Computed values

rigid-ion Morse (force field) run on tausonite (SrTiO3), +4.5% biaxial strain parallel to (001), zero out-of-plane strain finished: energy relative to the unstrained cell = 49.67 meV/atom, mean in-plane stress, positive in tension = 12.95 GPa
GGA-PBEsol run on PdNiSi2 (space group #4), under uniaxial strain of -2.25% in the [001] direction, other dimensions fixed (remark: doubtful) finished: uniaxial stress, positive in tension = -5.019 GPa
GGA-PBE run on PtPdGeSi (space group #26) finished: density = 10.42 g/cm³, mean distance to the nearest neighbour = 2.457 Å, lattice constant a = 3.631 Å, lattice constant b = 6.162 Å, lattice constant c = 5.730 Å, mean distance from the Pd site to its 10 nearest neighbours = 2.723 Å
AM05 run on wurtzite MnO (space group #186), ferromagnetic configuration (remark: doubtful: it includes the strain energy of another functional's geometry) finished: formation energy = -1.03 eV per atom [experiment: MnO (Fm-3m): formation enthalpy -385.2 kJ/mol (powder, tabulated thermochemical value)]